HfFe5 (F-43m), at 5 GPa
functional: r2SCAN+rVV10
V/N: 12.8 Å³/atom

InWO4 (Cmmm)
functional: r2SCAN
V/N: 12.1 Å³/atom

Zn2SiO4 (I-42d), at 3 GPa
functional: r2SCAN+D3(BJ)-ATM
V/N: 11.0 Å³/atom
experiment: Zn2SiO4 (R-3) at ambient pressure: volume 12.42 Å³/atom (diffraction)

BGaP<sub>2</sub> (P-4m2, no. 115), -1.6% uniaxial strain along [100]
functional: r2SCAN
V/N: 15.5 Å³/atom

S<sub>2</sub>Te<sub>2</sub>TiW (P3m1, no. 156)
functional: vdW-DF2
V/N: 25.4 Å³/atom

LaZnPO (R-3m)
functional: r2SCAN+D3(BJ)
V/N: 18.2 Å³/atom

Pb3MgSnTe5 (R3m)
functional: rev-vdW-DF2
V/N: 33.8 Å³/atom

CdPb<sub>3</sub>S<sub>5</sub>Sn (R3m, no. 160), -0.5% uniaxial strain along [0001]
functional: PBEsol
V/N: 24.0 Å³/atom

TiPdSi (P-62m)
functional: r2SCAN+rVV10
V/N: 14.6 Å³/atom

Al2PN (P4/mmm)
functional: HISS
V/N: 12.1 Å³/atom

lithium orthothiophosphate (Li<sub>3</sub>PS<sub>4</sub>) (I-42m, no. 121)
functional: PBEsol
V/N: 19.1 Å³/atom

CuY<sub>2</sub>Zn (P4/mmm, no. 123)
functional: r2SCAN
V/N: 21.7 Å³/atom

Au<sub>2</sub>Ba<sub>3</sub>PtSb<sub>3</sub> (R32, no. 155)
functional: HSE06
V/N: 30.9 Å³/atom

As<sub>4</sub>Ga<sub>2</sub>In<sub>3</sub>Sb (R3m, no. 160)
functional: rVV10
V/N: 29.1 Å³/atom

Bi<sub>3</sub>La<sub>3</sub>SeTe<sub>2</sub>Y<sub>3</sub> (Cm, no. 8)
functional: PBEsol
V/N: 30.6 Å³/atom

CrIr<sub>6</sub>Ti (P4/mmm, no. 123)
functional: HSE06
V/N: 13.9 Å³/atom